DFT results

At the MACE-MPA-0+D3(BJ) (machine-learned potential) level, HgZn<sub>3</sub>Se<sub>4</sub> (Pm, No. 6) (under biaxial strain of -1% in the (010) plane) shows a volume of 24.2 Å³/atom.
At the r²SCAN level, Al<sub>2</sub>ScBN<sub>4</sub> (Cm, No. 8) (6 GPa) shows a volume of 8.9 Å³/atom.
At the PBEsol level, NbTaAg<sub>2</sub>O<sub>6</sub> (R3, No. 146) (under biaxial strain of +2.4% in the (11-20) plane, other dimensions fixed) (remark: doubtful) shows a hole eff. mass (directional harmonic avg.) of 1.796 m_0.
At the PBEsol level, SnAuLa (P6<sub>3</sub>mc, No. 186) shows a formation energy per atom of -0.90 eV/atom.
According to GW (G₀W₀@LDA), wurtzite InP (P6<sub>3</sub>mc, No. 186) has a computed E<sub>g</sub> of 1.01 eV. Measurements on InP (P63mc) find a band gap of 1.42 eV (nanostructure, 300 K, photoluminescence).
At the LAK level, Mg<sub>3</sub>Cd<sub>3</sub>SSe<sub>5</sub> (P3m1, No. 156) shows a computed smallest direct gap of 1.925 eV.
According to LDA (VWN), MgS<sub>2</sub> (P6<sub>3</sub>/mmc, No. 194) (remark: doubtful: it includes the strain energy of another functional's geometry) has an energy difference ΔE with respect to the R-3m phase of 2.39 meV atom⁻¹.
At the HSE06 level, a 2D form of CdBr<sub>2</sub> shows a computed smallest direct gap of 4.643 eV.
At the PBEsol level, Sb<sub>2</sub>AlP<sub>2</sub>As (I-4m2, No. 119) shows a density of 4.388 g/cc, a mean NN distance of 2.522 angstrom, a cell length a of 3.868 angstrom, a c-axis length of 20.61 angstrom and a ⟨d<sub>NN</sub>⟩ (Sb site, 4-fold coordination) of 2.714 angstrom.
At the LAK level, La<sub>2</sub>O<sub>3</sub> (Pbcn, No. 60) shows a computed smallest direct gap of 4.508 eV. In experiments on La2O3 (C-form, Ia-3), the optical gap is 5.6 eV (film, onset of strong absorption, UV absorption edge).
According to PBE+D3(BJ), W4Se5S3 (Cm) (-3.6% biaxial strain in the (100) plane, other dimensions held) has a strain-induced change in total energy of 43.39 meV atom⁻¹ and a mean in-plane stress (negative in compression) of -11.00 GPa.
According to revPBE, Ni<sub>2</sub>SeO (P4/mmm, No. 123) has a density of states within about 0.2 eV of the Fermi energy of 0.797 states/eV per atom, a mean carrier speed at the Fermi energy of 4.461 10⁵ m/s, a spin polarization near the Fermi level of -18.90 % and a highest spin moment of any atom of 0.866 Bohr magnetons.
At the PET-OMat-S (machine-learned potential) level, Ga<sub>4</sub>Sb<sub>3</sub>P (P-43m, No. 215) (under biaxial strain of +1% in the (001) plane) shows a strain-induced change in total energy of 1.391 meV atom⁻¹ and a mean in-plane stress (negative in compression) of 0.791 GPa.
According to MACE-MPA-0 (machine-learned potential), Zn6SeTe5 (P3m1) has an arithmetic mean of the Voigt and Reuss shear moduli of 20.85 GPa, a VRH-averaged elastic modulus E of 54.45 GPa, a second-order elastic constant C<sub>11</sub> of 80.38 GPa, a second-order elastic constant C<sub>12</sub> of 33.43 GPa, a second-order elastic constant C<sub>13</sub> of 26.74 GPa and a second-order elastic constant C<sub>33</sub> of 85.87 GPa.
According to HSE06@PBE, thortveitite-type In<sub>2</sub>Ge<sub>2</sub>O<sub>7</sub> has a computed smallest direct gap of 3.441 eV. As measured, it has a band gap of 4.43 eV.
According to LDA, MnMgTe<sub>2</sub> (P-3m1, No. 164) (remark: not the ground state) has a volume of 24.5 Å³/atom.